{"formula": "NiPSe3", "sg": "C2/m", "xc": "r2SCAN", "remark": "not the ground state", "net magnetization [Bohr magnetons per atom]": 0.40}
{"formula": "trigonal Li₃F₂Cl", "sg": "P-3m1, #164", "xc": "PET-MAD-S 1.6 (machine-learned potential)", "bulk elastic modulus [GPa]": 53}
{"formula": "tetragonal MgCu₂SnTe₄", "sg": "P-42m, #111", "xc": "PBEsol", "E_form [eV/atom]": -0.26}
{"formula": "tetragonal Fr₂KSbH₂F₄", "sg": "I4/mmm, #139", "xc": "r2SCAN", "cell volume per atom [A^3/atom]": 21.8}
{"formula": "Rh2AuZn3", "sg": "Cmmm", "xc": "PBEsol", "bulk elastic modulus [GPa]": 183}
{"formula": "tetragonal CoPt₈", "sg": "I4/mmm, #139", "xc": "EAM (force field)", "lowest zone-centre optic mode frequency (negative when imaginary) [1/cm]": 82.08}
{"formula": "MgHg3Te4", "sg": "P-43m", "xc": "r2SCAN50", "theoretical lowest direct bandgap [eV]": 2.839}
{"formula": "trigonal Al₃AsSb₂", "sg": "P-3m1, #164", "xc": "PBEsol", "bulk elastic modulus [GPa]": 74}
{"formula": "orthorhombic Ti₂ZnGe₃", "sg": "Amm2, #38", "case": "+2% equibiaxial strain in (100), other strain components zero", "xc": "HSE06", "theoretical energy band gap [eV]": 0.00}
{"formula": "orthorhombic germania", "sg": "Ama2, #40", "xc": "r2SCAN", "cell volume per atom [A^3/atom]": 16.3, "experiment": "GeO2 (P42/mnm): volume = 9.22 Å³/atom (diffraction)"}
{"formula": "orthorhombic Zn₆SeTe₅", "sg": "Pmm2, #25", "xc": "r2SCAN", "cell length a [Å]": 4.275, "b lattice parameter [Å]": 12.83, "length of lattice vector c [Å]": 6.025, "density [g/cm3]": 5.573, "mean nearest-neighbor separation [Å]": 2.584}
{"formula": "orthorhombic NbMo₅", "sg": "Cmmm, #65", "xc": "r2SCAN", "lowest zone-centre optic mode frequency (negative when imaginary) [1/cm]": 163.0}
{"formula": "monoclinic CaTlSbBr₂Cl₄", "sg": "C2, #5", "case": "uniaxial strain ε = +1.5% along [001]", "xc": "r2SCAN", "theoretical lowest direct bandgap [eV]": 3.413}
{"formula": "tetragonal Zr₂N", "sg": "I4₁/amd, #141", "xc": "HSEsol", "theoretical energy band gap [eV]": 0.00}
{"formula": "Pd4Au4Ge", "sg": "I4/mmm", "xc": "PBEsol", "remark": "without LO-TO splitting", "maximum zone-center phonon frequency (no LO-TO splitting) [1/cm]": 185}
{"formula": "TaPd2In", "sg": "P4/mmm", "xc": "MACE-MPA-0 (machine-learned potential)", "elastic stiffness c44 [GPa]": 62.70, "ν_H": 0.346, "polycrystalline P-wave velocity [km s⁻¹]": 4.101, "v_t (polycrystal) [km s⁻¹]": 1.991, "Debye characteristic temperature from elastic data [K]": 257.7}
{"formula": "monoclinic CaZn₂PBr₃", "sg": "Pm, #6", "xc": "r2SCAN", "cell volume per atom [A^3/atom]": 27.8}
{"formula": "MoSi2-type Ti2Pd", "sg": "I4/mmm", "case": "-1.5% uniaxial strain along [100]", "xc": "LDA", "theoretical energy band gap [eV]": 0.00}
{"formula": "tetragonal Ag₂CuAsSe₄", "sg": "I-4, #82", "xc": "PBEsol", "E_form [eV/atom]": -0.06}
{"formula": "rhombohedral LaPd₂Ga", "sg": "R-3m, #166", "xc": "r2SCAN", "density [g/cm3]": 8.444, "mean nearest-neighbor separation [Å]": 2.734, "cell length a [Å]": 4.415, "length of lattice vector c [Å]": 14.73, "average distance from the Ga site to its 6 nearest neighbors [Å]": 2.622}
{"formula": "rhombohedral HfTeH₂", "sg": "R3m, #160", "xc": "r2SCAN", "cell length a [Å]": 3.582, "length of lattice vector c [Å]": 14.94, "density [g/cm3]": 9.249, "mean nearest-neighbor separation [Å]": 2.245, "average distance between Hf and its 6 nearest neighbours [Å]": 2.133}
{"formula": "monoclinic ordered Cd₀.₄Hg₀.₄Zn₀.₂Se", "sg": "Cm, #8", "xc": "r2SCAN", "theoretical lowest direct bandgap [eV]": 0.367}
{"formula": "tetragonal AgScZr₂", "sg": "P4mm, #99", "xc": "r2SCAN", "ab-plane ρ × λ [10⁻¹⁶ Ω m²]": 11.78, "ρλ product along [001] [10⁻¹⁶ Ω m²]": 14.02}
{"formula": "orthorhombic AgHS", "sg": "Aem2, #39", "xc": "LDA", "remark": "doubtful: it relaxed to a cell whose proportions differ from the given one's by over 8%", "lowest zone-centre optic mode frequency (negative when imaginary) [1/cm]": 53.67}